First-principles data

formula; symmetry; system; method; result; experimental value
Y₄Ga₃; P4/mmm; element: Li; the filling of voids (a learned potential's choice of filling); lithium atoms accommodated per host formula unit 1; -
RbGaH₂; Pnma; -; r2SCAN; V/N 19.8 Å³/atom; volume = 19.94 Å³/atom (298 K, diffraction)
rhodochrosite (MnCO₃); R3̄c; -; r2SCAN; "D_calc 3.73 g/cm3; E_hull (compound itself excluded from the hull) -87 meV atom⁻¹; E_coh per atom 5.61 eV atom⁻¹"; density = 3.7 g/cm³ (hexagonal, 298 K)
CsKPt₂Te₄; Cm; -; PBE; calculated smallest direct gap 0.97 eV; -
Li₃In₃Sn₂Si; Cc; -; HSE06; calculated smallest direct gap 0.38 eV; -
Hf2MnFe3; P63/mmc; transition: Curie; PBE force theorem; "Curie–Weiss temperature from the magnetic force theorem 958 K; spin-wave bandwidth (magnetic force theorem) 489 meV; spin-wave stiffness constant (magnetic force theorem) 291 meV Å²"; -
CsPbBiF₆; C2/m; -; r2SCAN; magnetic moment per atom 0.00 μB/atom; -
MnRe₂O₈; Cm; -; r2SCAN+U; "D_calc 3.72 g/cm3; E_hull (compound itself excluded from the hull) 69 meV atom⁻¹"; MnRe2O8 (phase not stated): density = 5.12 g/cm³
KGd2CuMo4O16; C2/c; -; r2SCAN; V/N 13.5 Å³/atom; volume = 13.63 Å³/atom (diffraction)
Ca₆ScPt₃; P6₃mc; -; PBE; enthalpy of formation -0.73 eV atom⁻¹; -
Sc₅As₃P; Cmcm; -; r2SCAN; magnetic moment per atom 0.00 μB/atom; -
ScPd; Pm3̄m; -; PBE; "D_calc 6.90 g/cm3; E_coh per atom 4.81 eV atom⁻¹; electronic density of states at the Fermi level N(EF) 0.68 per eV per atom"; -
NiPd; P4/nmm; -; PBEsol+DMFT at 600 K with a fixed double counting; magnetic-ion share of the DMFT DOS at the gap edge where that share is smaller (0 if gapless or if a wide band sets the gap) 0.0 %; -
Sb₂O₅; C2/c; spin-paired calculation; r2SCAN+U; "G-modulus 89.1 GPa; Young modulus 224 GPa"; -
Ti₃Co₄GeSi₂; P3m1; -; r2SCAN; calculated smallest direct gap 0.76 eV; -
Th2SeS3; Pmc21; -; HSE06; calculated VBM–CBM gap 1.35 eV; -
RbMnCrF₆; F4̄3m; -; r2SCAN+U; "D_calc 3.83 g/cm3; E_hull (compound itself excluded from the hull) 8 meV atom⁻¹"; RbMnCrF6 (cubic, Fd-3m): density = 3.76 g/cm³ (pycnometry)
RbTlSeO3; P-3m1; -; r2SCAN; magnetic moment per atom 0.00 μB/atom; -
Fe(SO4)F; C2/c; -; r2SCAN+U; D_calc 3.30 g/cm3; -
Li₃La₃Ir₂O₁₂; P1; -; r2SCAN; "D_calc 7.02 g/cm3; E_hull (compound itself excluded from the hull) 3 meV atom⁻¹; E_coh per atom 5.51 eV atom⁻¹"; -
V₂SiO₄; Fd3̄m; -; r2SCAN+U; enthalpy of formation -2.61 eV atom⁻¹; -
BaPd₂B₂C; I4/mmm; -; r2SCAN; "D_calc 7.41 g/cm3; E_hull (compound itself excluded from the hull) 120 meV atom⁻¹; E_coh per atom 5.38 eV atom⁻¹; electronic density of states at the Fermi level N(EF) 0.28 per eV per atom"; -
CeRhPt; Imma; -; r2SCAN; V/N 18.7 Å³/atom; -
La3Ru2N6; I4/mmm; -; r2SCAN; magnetic moment per atom 0.00 μB/atom; -